Simulation summary

| Crystal | Space group | System | Functional | Remark | Result | experimental value |
|---|---|---|---|---|---|---|
| MoV3N4 | P-6m2, hexagonal | - | RPA@r2SCAN | - | formation energy from the elements -0.99 eV per atom | - |
| (010)-oriented Ag2SiTe3 surface | P21/c, monoclinic | slab thickness = 7.3 Å | EV93 | - | electron affinity χ 4.14 eV | - |
| CsMg4As3 | P4/mmm | neutral Cs vacancy, 32-atom cell, from the pure elements | PBEsol | - | E_f 3.09 eV | - |
| Cd8LuS9 | Cm, monoclinic | near configuration | PBEsol | doubtful | pair binding energy (negative = bound) 0.398 eV | - |
| ZnMn2O6 | P-31m, trigonal | - | r2SCAN | - | bulk modulus 164 GPa | - |
| (010)-oriented Al4GaIr surface | I41/amd, tetragonal | slab thickness = 6.3 Å | r2SCAN+rVV10+SOC | - | DOS within ~0.2 eV of EF 0.452 states/eV per atom | - |
| MnSeTe | P3m1, trigonal | nanosheet, 2-layer stack | HSE06 | - | calculated electronic band gap 0.00 eV | - |
| GeO2 | - | slab model of the (001) surface, ~10 Å thick | SCAN+rVV10 | - | electron affinity χ 5.56 eV | - |
| (100)-oriented Pd2YSi surface | Pnma, orthorhombic | slab thickness = 10.9 Å | r2SCAN+SOC | - | calculated electronic band gap 0.00 eV | - |
| HfCuGaAl | Pmmm | neutral Cu-on-Al antisite, 32-atom cell | r2SCAN | - | DOS within ~0.4 eV of EF 0.365 states/eV per atom | - |
| SnNiSb | Pmn21, orthorhombic | - | PBEsol | - | average volume per atom 20.3 Å³ per atom | - |
| Co5Fe | - | slab model of the (010) surface, ~10 Å thick | vdW-DF2 | - | net magnetization 1.81 μB/atom | - |
| Fe2Sr2OSe2F2 | I4/mmm, tetragonal | - | PBEsol+DMFT | - | largest local d moment surviving at long times in the paramagnet 3.785 Bohr magnetons; largest instantaneous d-electron local moment 3.816 Bohr magnetons | - |
| (100)-oriented InCu3Se4 surface | I-42m, tetragonal | slab thickness = 11.2 Å | r2SCAN+D4 | - | work function Φ 5.18 eV | - |
| Pt3MnO8 | - | neutral O vacancy (next to 1 Mn and 2 Pt) in a sheet, calculated in a cell of 36 atoms | r2SCAN | not the ground state | electron affinity χ 6.35 eV | - |
| Sc8As3PSe4 | R-3m, rhombohedral | S atom occupying a Se lattice site (site 1 of 2), sublattice concentration 1/8 | LDA | - | DOS within ~0.4 eV of EF 0.421 states/eV per atom | - |
| (110)-oriented AlMg2Ca3 surface | P4/mmm, tetragonal | slab thickness = 8.1 Å | PBEsol | - | work function Φ 3.20 eV | - |
| (110)-oriented BiAlPt2Zr2 surface | I-42d, tetragonal | slab thickness = 11.2 Å | PBEsol | - | E_surf 1.77 J/m² | - |
| oP10-CrB4 | - | - | PBEsol | - | bulk modulus 285 GPa | bulk modulus = 230 GPa (powder, high-pressure X-ray diffraction) |
| SnZr3N | Cmcm, orthorhombic | Ge atom occupying a Sn lattice site, sublattice concentration 1/6 | r2SCAN+SOC | doubtful: it includes the strain energy of another functional's geometry | energy of substitution -0.55 eV | - |
| Al2ZnAu2 | Pmmn, orthorhombic | - | PET-MAD-S 1.6 (machine-learned potential) | - | VRH shear modulus G 33.52 GPa; modulus of elasticity (Hill average) 90.99 GPa; νH 0.357; polycrystalline longitudinal elastic wave velocity vl 3.908 km/s; transverse sound velocity vt of the polycrystalline aggregate 1.841 km/s; Debye temperature from elastic constants 238.8 K | - |
| Ni3Fr2Te4 | Fmmm, orthorhombic | - | HSE06 | - | calculated smallest valence-to-conduction band gap at the same k-point 1.876 eV; reciprocal of the direction-averaged inverse hole effective mass 0.604 m_e | - |
| ordered In0.4Ga0.6As0.4Sb0.6 | Cm, monoclinic | Sn atom occupying an As lattice site (next to 4 Ga), sublattice concentration 1/6 | PBEsol | - | calculated HOMO-LUMO gap 0.000 eV | - |
| Zn2HgCd3S6 | P3m1, trigonal | P atom occupying a S lattice site (site 5 of 6), sublattice concentration 1/18 | r2SCAN | doubtful: the moment doesn't fit the electron count, so bands are partly filled on this k-mesh | net spin magnetic moment per cell 0.527 Bohr magnetons; largest atomic spin magnetic moment 0.090 Bohr magnetons | - |
| IrRe3Ta4 | Pmmm, orthorhombic | - | LDA | - | formation energy from the elements -0.37 eV per atom | - |
| Ni4Rh | I4/mmm, tetragonal | - | PBEsol | without LO-TO splitting | highest optical phonon frequency at Γ 285 cm⁻¹ | - |
| gamma-Y2Si2O7 | - | Sc atom occupying an Y lattice site, sublattice concentration 1/8 | PBEsol | doubtful: the cell isn't fully relaxed | calculated maximum bandgap in the neighbourhood of the Fermi energy 4.985 eV; calculated HOMO-LUMO gap 4.985 eV | - |
| Cu4CaSi3 | P4/mmm, tetragonal | Pb atom occupying a Si lattice site (5-fold site), sublattice concentration 1/12 | r2SCAN+SOC | - | DOS within ~0.4 eV of EF 0.328 states/eV per atom | - |
| (010)-oriented ordered Cd0.4Hg0.6S0.6Se0.4 surface | Imm2, orthorhombic | slab thickness = 4.2 Å | r2SCAN+D3(BJ)-ATM | - | ionisation energy 5.74 eV | - |
| Cu4Ti3Si2 | P-62m, hexagonal | - | PBEsol | - | formation energy from the elements -0.47 eV per atom | - |
| YPdAs2 | P4/nmm | (101) surface, 11.1 Å film | TM | - | DOS within ~0.2 eV of EF 0.577 states/eV per atom | - |
| Zn8Hf3Sc | P3m1, trigonal | neutral Hf vacancy (next to 4 Hf and 12 Zn), calculated in a cell of 36 atoms | r2SCAN | - | DOS within ~0.4 eV of EF 0.748 states/eV per atom | - |